{"compound": "orthorhombic Ge1 Li1 Pt1", "space_group": "#62", "method": "DFT (r2SCAN)", "plasma frequency anisotropy ωp,mid/ωp,max along the principal axes": 0.74, "solar-weighted absorptance of a planar surface [%]": 41, "daylight transmittance at a film thickness of 10 nm [%]": 25, "localised surface plasmon Q factor (−ε1/ε2) for 633 nm light": 0.12, "reflectance (633 nm) [%]": 58, "reflectance difference between polarizations at 633 nm [points]": 9}
{"compound": "monoclinic Cu2 In2 S5 Zn1", "space_group": "#8", "method": "the Bethe-Salpeter equation for an X-ray absorption spectrum (on r²SCAN's bands)", "remark": "at one of S's 5 sites", "X-ray absorption cross section at the first maximum of the sulfur K edge from the Bethe–Salpeter equation [Mb]": 0.24}
{"compound": "Cu2InSn2", "space_group": "P4/nmm", "method": "r²SCAN, with independent particles", "Im(ñ) of the film at 193 nm": 1.92, "film n at 193 nm": 0.63}
{"compound": "portlandite (slaked lime)", "method": "the Bethe-Salpeter equation (on r²SCAN's bands)", "BSE-calculated electron–hole binding energy of the lowest-lying spin-singlet exciton [eV]": 0.948, "exciton singlet–triplet splitting [meV]": 205.2, "polarization-maximized oscillator strength of the lowest bright excitonic transition [per nm³]": 7.9, "first bright exciton's total oscillator strength [per nm³]": 5.25, "energy difference ΔE between the first non-dark singlet state and the lowest singlet state [meV]": 0.000, "energy of the first bright exciton relative to the lowest singlet exciton [meV]": 0.000}
{"compound": "monoclinic magnesium metagermanate (MgGeO3)", "space_group": "#14", "method": "DFT (r2SCAN)", "lattice contribution to the thermal conductivity at room temperature, maximized over direction (Boltzmann equation, r2SCAN functional) [W/mK]": 10.53}
{"compound": "hexagonal Cu1 Pb3 Zr5", "space_group": "#193", "method": "DFT (r2SCAN)", "atomic volume [A^3/atom]": 21.9}
{"compound": "tetragonal Nb4 Ni1 Si1", "space_group": "#124", "method": "DFT (r2SCAN)", "bandwidth of hyperbolic dispersion [eV]": 0.00, "C*": 5, "L*": 82, "red–green coordinate a*": -2, "color coordinate b*": 5, "lowest plasma energy ħω_p over all polarisations [eV]": 2.26}
{"compound": "Cu2MgSiSeS3", "space_group": "Cm", "method": "an independent-particle absorption spectrum (r²SCAN+rVV10, shifted to HSE06's gap)", "calculated optical absorption edge minus bandgap [eV]": 0.12, "birefringence at a wavelength of 589 nm": 0.101, "refractive index at 589 nm": 2.59}
{"compound": "(1 0 0) cubic Bi1 Ni1 Se1 surface", "space_group": "#198", "system": "spin-restricted", "method": "r²SCAN+rVV10", "specific surface energy [J/m2]": 0.72}
{"compound": "half-Heusler NbRuSb", "space_group": "F-43m", "system": "(110) surface", "method": "DFT (r2SCAN)", "specific surface energy [J/m2]": 1.97}
{"compound": "tetragonal Ga2 Mg1 N4 Sn1", "space_group": "#121", "method": "AMSET without the carriers' screening of phonons (r²SCAN's bands fitted to HSE06's, with spin-orbit coupling)", "POP share of the total electron scattering rate at 900 K (pure crystal) [%]": 96, "AMSET n-type PF_best/PF_worst at 900 K and the optimal doping for the best axis": 1.0, "maximum n-type power factor along the best axis at 900 K (AMSET) [μW/(cm K²)]": 5.4, "σ (AMSET, ne = 10¹⁹ cm⁻³, T = 900 K) [S/cm]": 95, "μe (n = 10¹⁹ cm⁻³, 900 K, AMSET) [cm2/V·s]": 60}
{"compound": "rhombohedral Al1 Sc4 Zn3", "space_group": "#166", "method": "DFT (r2SCAN)", "ρ [g/cm³]": 4.47, "formation energy with respect to competing phases [meV atom⁻¹]": -1, "DOS at EF [per eV per atom]": 0.70}
{"compound": "CaSc3AsSe3", "space_group": "Pm-3m", "method": "DFT (r2SCAN)", "reflectance difference between polarizations at 555 nm [points]": 0}
{"compound": "monoclinic silver thioarsenite (Ag3AsS3)", "space_group": "#15", "method": "DFT (r2SCAN)", "electronic dielectric permittivity εel (r2SCAN meta-GGA)": 6.84, "experiment": "Ag3AsS3 (proustite, R3c): electronic permittivity = 7.45 (in the basal plane, 295 K)"}
{"compound": "(2 0 -1) monoclinic Cu2 Ga2 Se1 Te3 surface", "space_group": "#5", "method": "DFT (r2SCAN)", "specific surface energy [J/m2]": 0.43}
{"compound": "orthorhombic sodium ozonide (NaO3)", "space_group": "#44", "method": "r²SCAN+U, at 300 K with vibrations", "atomic volume at room temperature with phonon contributions (r2SCAN+U) [A^3/atom]": 13.53, "experiment": "volume = 13.33 Å³/atom (diffraction)"}
{"compound": "orthorhombic Au2 Ca1", "space_group": "#74", "method": "r²SCAN+rVV10", "formation enthalpy [eV per atom]": -0.72}
{"compound": "monoclinic As1 Ru1 Te1", "space_group": "#14", "method": "DFT (r2SCAN)", "lattice contribution to the thermal conductivity along a at room temperature (Boltzmann transport, r2SCAN functional) [W/mK]": 21.42, "b-axis κl at room temperature obtained by solving the BTE with the r²SCAN functional [W/mK]": 22.78, "r2SCAN BTE lattice thermal conductivity along c at room temperature [W/mK]": 23.60, "phonon MFP at 50% of cumulative κL at room temperature from the Boltzmann transport equation with r2SCAN [nm]": 83.1, "direction-averaged phonon thermal conductivity of the isotopically pure crystal at room temperature from the Boltzmann transport equation with r2SCAN [W/mK]": 24.31, "4-phonon to total scattering rate ratio for heat-carrying modes (phonon BTE, r2SCAN, 300 K) [%]": 3.1}
{"compound": "monoclinic Co4 Fe1 Ga1", "space_group": "#12", "method": "DFT (r2SCAN)", "largest site-resolved magnetic moment [Bohr magnetons]": 3.01, "volume magnetization μ0M [T]": 1.67, "absolute value of the spin polarization at EF [%]": 57, "energy gain of the FM state over the most stable alternative spin configuration [meV per magnetic atom]": 52}
{"compound": "rhombohedral As1 Sc3 Te2", "space_group": "#166", "method": "DFT (r2SCAN)", "shear modulus [GPa]": 46, "elastic modulus (E) [GPa]": 115}
{"compound": "orthorhombic strontium thioaluminate (SrAl2S4)", "space_group": "#66", "method": "hybrid DFT (HSE06)", "calculated band gap Eg [eV]": 4.99}
{"compound": "InSiTe", "space_group": "R-3m", "method": "ensemble Monte Carlo (on r²SCAN's valleys corrected by HSE06)", "electron velocity roll-off from the peak field Ep to 2E_p [%]": 13, "maximum electron drift velocity [10⁷ cm/s]": 0.77, "electric field to reach 90% of the maximum electron drift velocity [kV/cm]": 21, "μe along the field (Monte Carlo) [cm2/V·s]": 500, "average carrier energy for electrons under a 20 kV/cm applied field [eV]": 0.070, "average electron velocity over the first 50 nm at 20 kV/cm [10⁷ cm/s]": 0.66}
{"compound": "PbCrO4", "space_group": "P21/c", "method": "Boltzmann equation in r²SCAN", "mean phonon Γ/ω at room temperature (r2SCAN BTE) [%]": 9.33}
{"compound": "BeZnSn2As4", "space_group": "I-4", "system": "(112) surface", "method": "r²SCAN+rVV10", "remark": "may be polar", "specific surface energy [J/m2]": 0.96}